Calculated properties

Ge3Te4 (R-3m) by rev-vdW-DF2 → heat of formation -0.1 eV per atom
(0 1 0) Sc2SiS surface (#63) by DFT-r2SCAN → work function φ 3.2 eV
barium monoxide (#216) by DFT-r2SCAN → ρ_calc 4.90 g/cm^3, atomisation energy per atom 5.10 eV per atom; vs measured: BaO (Fm-3m): cohesive energy = 5.04 eV per atom (with the zero-point motion left in, extrapolated to 0 K, from enthalpies of formation and atomisation); BaO (rock salt, Fm-3m): density = 6.001 g/cm³ (296 K, X-ray density)
hexagonal YGaO3 (#185), temperature: 300 by Boltzmann equation in r2SCAN → lattice thermal conductivity (κ_xx + κ_yy + κ_zz)/3 at 300 K in r2SCAN 11.1 W/(m K), κ_lat along the lowest-conductivity axis (T = 300 K, BTE, r²SCAN) 9.43 W/(m K), lattice thermal conductivity anisotropy ratio κ_max/κ_min at 300 K (BTE, r2SCAN) 1.53, average phonon broadening relative to mode frequency at 300 K from the BTE with the r2SCAN functional 2.77 %, ratio of coherence conductivity κ_c to total lattice thermal conductivity κ_L at 300 K (BTE with the r2SCAN functional) 6.96 %
Ag3Zn2In (P-3m1) by DFT-r2SCAN → square root of the Fermi-surface average of v_F² 12.93 10⁵ m/s, ħω_p,a 7.97 eV, unscreened plasma frequency along b 7.97 eV, c-axis plasma frequency 6.77 eV
Sc2MgTiB4N2 (#160) by DFT-r2SCAN → magnetic moment 0.0 μ_B/atom
Ca3LaSn4 (#25) by MS2 → heat of formation -0.7 eV per atom
(1 1 -2) alpha-tetrafluoromethane surface (#15) by r2SCAN+rVV10 → γ_surf 0.1 J m⁻²
Al3O3N (#176) by DFT-HSE06 → volume 12 Å³/atom
MgAlSbTe (#160), temperature: 300 by Boltzmann equation in r2SCAN+rVV10 → r2SCAN BTE lattice thermal conductivity at 300 K, averaged over x, y and z 16.70 W/(m K), κ_lat along the lowest-conductivity axis (T = 300 K, BTE, r²SCAN) 12.71 W/(m K), lattice thermal conductivity anisotropy ratio κ_max/κ_min at 300 K (BTE, r2SCAN) 1.47, mean relative phonon linewidth at 300 K (dispersion-corrected r2SCAN) 0.5 %, ratio of coherence conductivity κ_c to total lattice thermal conductivity κ_L at 300 K (BTE with the r2SCAN functional) 0.24 %
Zr2BS MAX phase by DFT-r2SCAN → magnetic moment 0.0 μ_B/atom
SnTa2O6 (#62) by DFT-r2SCAN → heat of formation -2.7 eV per atom
LaBiTc2O10 (#1), gap: HSE06, wavelength: 589, thickness: 500 by r2SCAN with spin-orbit coupling, by independent particles and with the shift to HSE06's gap, at 589 nm → refractive index n at 589 nm with SOC (below the direct band gap) 2.32, birefringence Δn at 589 nm for a photon energy below the direct gap with spin-orbit coupling included 0.055
CuBe2CoO4 (#164), temperature: 300 by Boltzmann equation in the hybrid HSE06 → average lattice thermal conductivity at 300 K from the Boltzmann transport equation (HSE06) 124.83 W/(m K), LTC in the most thermally resistive direction at 300 K from the phonon Boltzmann equation at the HSE06 level 62.89 W/(m K), anisotropy factor κ_lat(max)/κ_lat(min) at T = 300 K from the BTE with the HSE06 hybrid functional 2.48, mean relative phonon linewidth at 300 K (BTE, HSE06) 0.33 %, relative coherence contribution to the lattice thermal conductivity at 300 K (BTE, HSE06) 0.12 %
MnPt3O6 (#65), temperature: 300 by Boltzmann equation in the hybrid HSE06 (remark: without scattering by spins) → HSE06 lattice thermal conductivity κ_lat at 300 K, averaged over x, y and z 33.1 W/(m K), LTC in the most thermally resistive direction at 300 K from the phonon Boltzmann equation at the HSE06 level 22.94 W/(m K), anisotropy factor κ_lat(max)/κ_lat(min) at T = 300 K from the BTE with the HSE06 hybrid functional 1.92
La3MnN5 (#140) by DFT-r2SCAN → calculated E_g 0.0 eV
Ti7O9N2 (C2/m), wavelength: 555, thickness: 200 by DFT-r2SCAN → lowest principal plasma energy 1.12 eV, second-highest principal plasma energy divided by the highest 0.30, photon-energy span of the optically clear window above the lowest-lying plasmon mode 0.00 eV, power reflection coefficient at 555 nm 10 %, quasi-static Q_LSPR (−ε_1/ε_2) at 555 nm 0.00, CIELAB L* 41
Te4O9 (P-3) by HSE06+D3 → magnetic moment 0.0 μ_B/atom
ZnBe13S15 (#156) by DFT-r2SCAN → heat of formation -1.1 eV per atom
Sc4MgTiOs4 (#83) by DFT-PBEsol → bulk modulus B_0 146 GPa
Re5Si3 (#140) by DFT-r2SCAN → calculated E_g 0.0 eV
Hf2B2C (#166) by DFT-r2SCAN → line resistivity at 8 nm linewidth and 300 K (square cross-section, r2SCAN) 31.1 uOhm cm
Cd3Ga2As2Se2S (#44), start: r²SCAN, carriers: electrons by G0W0 from r2SCAN → minimum eigenvalue of the G0W0 electron effective mass tensor 0.09 m₀, G0W0 electron effective mass along the heaviest direction 0.10 m₀, electron DOS effective mass (G0W0) 0.09 m₀, assured DOS mass m_d* for electrons from G₀W₀ 0.09 m₀, G0W0 Fermi surface complexity factor for electrons 0.9, assured Fermi surface complexity factor for electrons from G0W0 0.9
LaAl2N3 (Cmc21) by DFT-r2SCAN → ρ_calc 4.93 g/cm^3, energy relative to competing phases 44 meV per atom, atomisation energy per atom 5.81 eV per atom